First-principles data

* rhombohedral lithium niobate (space group No. 161), neutral lithium monovacancy (VLi), 40-atom supercell: DFT (PBEsol) net spin moment of the cell 0.999 μB, largest spin moment on one atom 0.093 μB
* MoReS4 (space group No. 6), nanosheet, thickness of 2 layers: PBE+D3(BJ) work function 4.39 eV
* (100) InGa2PAs2 surface (space group No. 44), d_slab = 4.0 Å: MACE-MPA-0+D3(BJ) (machine-learned potential) surface energy 0.71 J/m²
* CoAl (space group P4/mmm), Zn substituting for Al, under -2% of biaxial strain in the (001) plane, 1 in 16: DFT (PBE) density of states within about 0.4 eV of the Fermi level 0.422 states/eV per atom
* MgZnO2 (space group No. 166): DFT (PBE) theoretical smallest direct gap 3.245 eV [expt.: MgZnO2 (alloy, P63mc): band gap = 4.5 eV (film)]
* ZrSn3Si4S2O14 (space group Pm): SCAN mean electron effective mass 0.41 electron masses
* (001) Zr2N surface (space group No. 136), d_slab = 4.9 Å: PET-MAD-S 1.6 (machine-learned potential) surface energy 2.39 J/m²
* Sn3GeO8 (space group Pmm2), neutral Sn vacancy (site 1 of 6), 24-atom cell, from the pure elements: DFT (PBE) formation energy 10.95 eV
* TaS2 (space group R-3m), sheet, 4 layers: rev-vdW-DF2 cleavage energy 0.43 J/m²
* (010) MgZn2Se3 surface (space group No. 44), d_slab = 6.1 Å: DFT (PBE) ionization potential 6.12 eV
* osmium trioxide (space group No. 221), oxygen-site hydrogen (HO), on 1 of 24 sublattice sites: DFT (PBE) (remark: doubtful) substitution energy 2.42 eV
* lead(II) oxide (space group No. 129), nanosheet, thickness of 2 layers: DFT-LDA electron affinity 2.78 eV
* KNa3Ag8S6 (space group No. 8): r2SCAN meta-GGA formation energy -0.54 eV per atom
* (11-20) NiAs-type nickel(II) telluride surface, d_slab = 4.0 Å: PET-OMat-S (machine-learned potential) surface energy 0.32 J/m²
* B20 NiSi (space group P213), (001) surface, 6.7 Å film: DFT (PBEsol) work function 4.67 eV [expt.: NiSi (Pnma): work function = 4.7 eV]
* InGaSe2 (space group No. 160), nanosheet, thickness of 2 layers: PBE+D3(BJ) mean distance to the nearest neighbour 2.573 Å, height between the outermost atoms 13.28 Å, mean spacing of the layers 8.150 Å
* HfTiCSi (space group No. 26): DFT-LDA density of states within about 0.2 eV of the Fermi level 0.328 states/eV per atom
* Hf2TiNb3N6 (space group No. 156), nitrogen-site oxygen (ON) (site 3 of 6), dopant: O, 4.17%: DFT (PBE) lattice constant a 3.029 Å, lattice constant c 16.48 Å, mean distance from the doped site to its 6 nearest neighbours 2.273 Å, change in volume per atom 0.206 %
* VCoSi (space group No. 216), neutral antisite cobalt on the vanadium sublattice (Co(V)), 24 atoms per supercell, pure elements as reference: DFT (PBE) formation energy 2.30 eV
* (110) α-copper indium diselenide surface, d_slab = 8.2 Å: DFT (PBEsol) surface energy 0.41 J/m²
* GaAl2B2N5 (space group No. 160), boron-site silicon (SiB) (site 2 of 2), dopant: Si, 25%: DFT (PBEsol) theoretical gap between filled and empty levels 0.000 eV
* Na3Li3CdBr8 (space group C2/m): HSE03 theoretical band gap 4.39 eV
* TiRu2 (space group No. 141): DFT (PBEsol) lattice constant a 3.791 Å, lattice constant c 23.45 Å, density 9.853 g/cm³, mean distance to the nearest neighbour 2.615 Å, shortest distance between two atoms 2.579 Å
* VZr (space group No. 221), neutral zirconium monovacancy (v(Zr)), 32-atom supercell: DFT (PBEsol) mean outward shift of the defect site's first shell of neighbours 0.043 Å, largest shift of a host atom 0.045 Å
* NbW2Mo (space group Cmm2), (010) surface, 4.5 Å film: CHGNet 0.3.0 (machine-learned potential) surface energy 2.06 J/m²
* In2Ga3Sb5 (space group Imm2): MACE-MPA-0 (machine-learned potential) formation energy -0.14 eV per atom
* (110) cubic aluminum phosphide surface, d_slab = 9.7 Å: PW91 ionization potential 5.79 eV
* BAlN2 (space group No. 156): DFT (PBEsol) volume 8.2 Å³ per atom
* In2SbI, sheet: DFT (PBE) (remark: doubtful) electron affinity 3.91 eV
* Ge3Sn3Si2 (space group No. 8): DFT (PBEsol) (remark: doubtful: it includes the strain energy of another functional's geometry) energy of mixing from Ge3Si5 and Ge3Sn5 in the Cm structure 44.35 meV/atom
* beta-TaNO (space group P21/c), (001) surface, 7.7 Å film: DFT (PBE) surface energy 1.57 J/m²
* Sc4AlN5 (space group C2/m), (100) surface, 9.1 Å film: PET-OMAD-S (machine-learned potential) surface energy 3.42 J/m²